Computed values

| Compound | Symmetry | Method | Remark | Result | experimental value |
|---|---|---|---|---|---|
| Rb3DyTa2O8 | #164 | HSE06 hybrid DFT | 4f levels left out | calculated direct band gap 5.96 eV; bandgap calculated with spin–orbit coupling (SOC) 5.88 eV; calculated direct band gap with SOC 5.92 eV | - |
| Ba3CuSb2O9 | Cc | r2SCAN+U | - | calculated direct band gap 1.45 eV; bandgap calculated with spin–orbit coupling (SOC) 1.45 eV | - |
| Rb5KH6 | C2/m | HSE06 hybrid DFT | - | calculated direct band gap 3.97 eV; bandgap calculated with spin–orbit coupling (SOC) 3.97 eV | - |
| K5CoPoO2 | P4/mmm | HSE06 hybrid DFT | - | calculated direct band gap 2.17 eV; bandgap calculated with spin–orbit coupling (SOC) 2.14 eV | - |
| La6OsO12 | #148 | r2SCAN meta-GGA | - | calculated direct band gap 0.35 eV; bandgap calculated with spin–orbit coupling (SOC) 0.34 eV | - |
| KNa2ScCl6 | #146 | HSE06 hybrid DFT | - | calculated direct band gap 5.81 eV; bandgap calculated with spin–orbit coupling (SOC) 5.79 eV | - |
| Y5CuW8O32 | C2 | HSE06 hybrid DFT | - | calculated direct band gap 1.95 eV; bandgap calculated with spin–orbit coupling (SOC) 1.89 eV; calculated direct band gap with SOC 1.89 eV | - |
| K3GaSe3 | #12 | HSE06 hybrid DFT | - | calculated direct band gap 3.31 eV; bandgap calculated with spin–orbit coupling (SOC) 3.14 eV | - |
| Ta2SiTe4 | #14 | HSE06 hybrid DFT | - | calculated direct band gap 0.53 eV; bandgap calculated with spin–orbit coupling (SOC) 0.22 eV; calculated direct band gap with SOC 0.49 eV | - |
| Li2FeCl4 | Imma | r2SCAN+U | - | calculated direct band gap 3.41 eV | - |
| K(IF5)2(HF2) | #140 | HSE06 hybrid DFT | - | calculated direct band gap 6.44 eV; bandgap calculated with spin–orbit coupling (SOC) 6.24 eV; calculated direct band gap with SOC 6.24 eV | - |
| baddeleyite titania | - | GW (G0W0@r2SCAN) | - | calculated direct band gap 3.88 eV; Z_VBM 0.74; quasiparticle weight at the conduction band minimum 0.74 | TiO2 (anatase, I41/amd): smallest direct gap = 3.98 eV (experiment quoted from earlier work) |
| Zn2Fe3VO8 | #12 | HSE06 hybrid DFT | - | calculated direct band gap 2.01 eV | - |
| BaGe2F6 | #15 | HSE06 hybrid DFT | - | calculated direct band gap 5.87 eV; bandgap calculated with spin–orbit coupling (SOC) 5.73 eV | - |
| Fe3P6O20 | #20 | HSE06 hybrid DFT | - | calculated direct band gap 1.08 eV | - |
| PbInSe2Br | #11 | r2SCAN+rVV10 | - | calculated direct band gap 1.79 eV; bandgap calculated with spin–orbit coupling (SOC) 1.32 eV | - |
| Rb3Nd(BO3)2 | P-3m1 | HSE06 hybrid DFT | 4f levels left out | calculated direct band gap 4.38 eV | - |
| Ca2ZnBiSb | Cmc21 | HSE06 hybrid DFT | - | calculated direct band gap 0.59 eV; bandgap calculated with spin–orbit coupling (SOC) 0.06 eV; calculated direct band gap with SOC 0.23 eV | - |
| ErPSe4 | #2 | HSE06 hybrid DFT | 4f levels left out | calculated direct band gap 2.03 eV | - |
| Sn2B2O5 | #1 | HSE06 hybrid DFT | - | calculated direct band gap 3.18 eV; bandgap calculated with spin–orbit coupling (SOC) 3.17 eV; calculated direct band gap with SOC 3.18 eV | - |
| C8H18N3OP | #2 | HSE06 hybrid DFT | - | calculated direct band gap 6.59 eV; bandgap calculated with spin–orbit coupling (SOC) 6.56 eV | - |
| PbFe2(AsO4)2(OH)2 | #12 | HSE06 hybrid DFT | - | calculated direct band gap 3.25 eV; bandgap calculated with spin–orbit coupling (SOC) 3.20 eV | - |
| Fe2VO3(PO4) | #8 | HSE06 hybrid DFT | - | calculated direct band gap 1.90 eV | - |
| Fr2NaMo3F12 | #166 | r2SCAN+U | - | calculated direct band gap 3.64 eV; bandgap calculated with spin–orbit coupling (SOC) 3.59 eV | - |
| KMgAlSb2 | #12 | HSE06 hybrid DFT | - | calculated direct band gap 1.40 eV; bandgap calculated with spin–orbit coupling (SOC) 1.15 eV; calculated direct band gap with SOC 1.23 eV | - |
| NaAg2ICl8 | P2/m | HSE06 hybrid DFT | - | calculated direct band gap 1.55 eV; bandgap calculated with spin–orbit coupling (SOC) 1.55 eV | - |
| Li2AgCl3 | #43 | HSE06 hybrid DFT | - | calculated direct band gap 4.66 eV; bandgap calculated with spin–orbit coupling (SOC) 4.62 eV | - |
| CdGa2Br2Cl6 | P-3 | HSE06 hybrid DFT | - | calculated direct band gap 3.52 eV; bandgap calculated with spin–orbit coupling (SOC) 3.22 eV | - |
| C12H12N8NiO | #2 | HSE06 hybrid DFT | - | calculated direct band gap 5.16 eV | - |
| TlCu2IBr2 | #11 | HSE06 hybrid DFT | - | calculated direct band gap 3.31 eV; bandgap calculated with spin–orbit coupling (SOC) 2.94 eV; calculated direct band gap with SOC 3.09 eV | - |
| PbMo2O5(SeO3)2 | #2 | HSE06 hybrid DFT | - | calculated direct band gap 3.45 eV; bandgap calculated with spin–orbit coupling (SOC) 3.25 eV; calculated direct band gap with SOC 3.43 eV | - |
| PbFe2I8 | #12 | HSE06 hybrid DFT | - | calculated direct band gap 2.07 eV; bandgap calculated with spin–orbit coupling (SOC) 1.88 eV | - |